Compound  Symmetry  Case  Theory  Remark  net spin moment [μB per atom]  experiment
tetragonal calcium titanium ruthenium oxide (Ca2TiRuO6)  I4/m  lattice fixed to that of Sr2TiRuO6  r2SCAN  -  0.20  -
cubic lead ruthenium oxide (PbRuO3)  Pm-3m  -  PW91  -  0.30  -
hexagonal intermetallic Mn3Fe3GaBi  P-6m2  -  SCAN  -  1.88  -
cubic CoSe2  Pa-3  -  LDA  -  0.00  -
monoclinic manganese aluminum antimonide (Mn2AlSb)  P21  -  PBEsol  -  1.04  -
Na2Mn3VO8  R-3m  at 8 GPa  LDA  -  0.65  -
α-MnTe  -  uniaxial strain ∥ [0001]: -3%  LDA  -  0.00  -
L10 NiFe  P4/mmm  -  LDA  -  1.46  Fe0.5Ni0.5 (alloy, Fm-3m): saturation moment per atom = 1.69 μB (experimental value quoted from Swartzendruber et al.)
Fe2CoCu  Cmmm  -  PBEsol  -  1.65  -
tetragonal zirconium iron bismuth telluride (Zr2FeBiTe2)  P-4m2  under biaxial strain of -1.5% in the (001) plane  PBEsol  -  0.34  -
hexagonal manganese gallium aluminum carbide (Mn4GaAlC2)  P-6m2  -  PBEsol  -  0.79  -
rhombohedral intermetallic PtNiCu3  R3m  ε_biax = +3% in the (0001) plane, all other strains zero  LDA  -  0.08  -
monoclinic chromium manganese oxide (CrMn3O8)  C2/m  -  PBE  -  0.09  -
monoclinic niobium titanium oxide (NbTi3O8)  C2/m  uniaxial strain ∥ [100]: +2.4%  revPBE  doubtful: the run may have ended in a false, metastable or unconverged electronic or spin state  0.00  -
monoclinic manganese iodide (MnI2)  C2/m  uniaxial strain ∥ [010]: +1.6%  PBE  -  0.00  -
orthorhombic intermetallic FeCoNi2  Pmma  under biaxial strain of +0.8% in the (001) plane  PBEsol  -  1.35  -
orthorhombic chromium iron germanide (CrFe3Ge8)  C222  -  LDA  -  0.29  -
orthorhombic strontium lead ruthenium oxide (SrPbRu2O6)  Pmma  Pmma atomic arrangement with 67% mixed pairs  HSE06  -  0.40  -
rhombohedral intermetallic CoFe  R-3m  under an applied pressure of 7.5 GPa  PBE+D2  -  2.03  CoFe (CuZn type, Pm-3m) at ambient pressure: saturation moment per atom = 2.35 μB (0 K, ordered state)
MnS2  Pnnm  -  PBEsol  not the ground state  0.29  -
tetragonal strontium nickel tungsten oxide (Sr2NiWO6)  P4/mbm  -  SCAN  -  0.16  -
tetragonal intermetallic IrMn  P4/mmm  ε_biax = +2.4% in the (001) plane, all other strains zero  SCAN  -  0.00  -
Cr3MnSi4  R3  +1.6% biaxial strain in the (0001) plane  LAK  doubtful  0.77  -
YFeO3  P63/mmc  spins alternating (0001) planes  PBEsol  -  0.00  -